Simulation summary

In3Ga2AlN6 [P3m1], -1.5% uniaxial strain along [11-20] by GFN1-xTB (tight binding) → mean atomic volume 15 Å³/atom
AgBiBr4 [P2/m], at 1 GPa by PBE → mean atomic volume 32 Å³/atom
lithium iron zinc arsenide (LiFe$_2$ZnAs$_2$) [P4mm], +2% [001] uniaxial strain by PBE → lattice parameter a 3.862 angstrom, cell parameter along the c axis 5.833 angstrom, ρ$_{calc}$ 6.372 g/cm^3, nearest-neighbor distance averaged over all atoms 2.437 angstrom, minimum distance from Fe to its nearest neighbors 2.349 angstrom, distance from Fe to its farthest first-shell neighbor 2.731 angstrom
gold aluminum bromide (AuAlBr$_4$) [Cmmm] by PBEsol0 → calculated energy band gap 1.5 eV
scandium gallium nitride (ScGaN$_2$) [C2/m], +1% equibiaxial strain in (001) by PBE → lattice parameter a 10.42 angstrom, cell length b 3.147 angstrom, cell parameter along the c axis 5.355 angstrom, ρ$_{calc}$ 5.473 g/cm^3, nearest-neighbor distance averaged over all atoms 2.164 angstrom, minimum distance from Sc to its nearest neighbors 2.157 angstrom
gray antimony (Sb), +0.5% [11-20] uniaxial strain by PBE (remark: without LO-TO splitting) → highest Γ-point phonon frequency 145 cm^-1 [measured: unstrained Sb (rhombohedral beta-phase (grey arsenic type), R-3m): highest zone-centre phonon 149.2 cm⁻¹ (Raman spectroscopy)]
BaCo$_2$SbBi [P4/nmm] by PBE → mean atomic volume 23 Å³/atom
Li2ZnSnS4 [I-4] by PBE → mean atomic volume 22 Å³/atom
Li$_2$FeP$_2$S$_6$ [P312] by PBEsol → max. atomic spin moment m$_s$ 3.292 μB
Zr3Si3N8 [R3] by PBEsol → formation energy per atom -1.2 eV/atom
ScBiO$_2$Te [I4mm], -3% equibiaxial strain in (110) by PBEsol → lattice parameter a 3.792 angstrom, cell parameter along the c axis 11.89 angstrom, ρ$_{calc}$ 8.043 g/cm^3, nearest-neighbor distance averaged over all atoms 2.359 angstrom, minimum distance from Bi to its nearest neighbors 2.299 angstrom, distance from Bi to its farthest first-shell neighbor 2.299 angstrom
GaAlBi$_2$ intermetallic [Pmc2$_1$] by r2SCAN → formation energy per atom 0.0 eV/atom
AlB$_7$Sb$_8$ [P-6m2] by PBE+D3(BJ) → formation energy per atom 0.9 eV/atom
MgScV3O8 [Cc] by PBE+U → net magnetization 0.3 μ_B/atom
wurtzite indium arsenide [P6$_3$mc] by GFN1-xTB (tight binding) → mean atomic volume 28 Å³/atom [measured: InAs (F-43m): volume 27.79 Å³/atom (diffraction)]
SrSi$_2$ (strontium disilicide) [Pnma] by PBEsol → mean atomic volume 25 Å³/atom [measured: SrSi2 (P4332): volume 23.04 Å³/atom (diffraction)]
Ga$_3$BIn [Pm-3m] by PBEsol → calculated energy band gap 0.0 eV
ScB7N8 [Cm], +3% uniaxial strain along [010], other dimensions held by LDA → calculated energy band gap 1.4 eV
zirconium carbide (Zr$_3$C$_2$) [P6$_3$/mmc], at 2 GPa by PBE → electronic density of states near the Fermi level (within about 0.2 eV) 0.216 states/eV per atom
indium gallium aluminum phosphide (InGaAlP$_3$) [Imm2] by PBE → hole effective mass (harmonic mean over directions) 0.228 m₀
ZrNBr (zirconium nitride bromide), 2D form, in-plane ε$_{xx}$ = ε$_{yy}$ = +2% by HSE06@PBE → electron affinity (EA) 4.2 eV
SnPbSSe [Pm] by LDA → CBM effective mass 0.13 m₀
IrNi$_3$SiGe$_3$ [Pm] by MACE-MPA-0 (machine-learned potential) → mean atomic volume 14 Å³/atom
Cs$_2$FBr [R-3m] by r2SCAN → static dielectric constant 7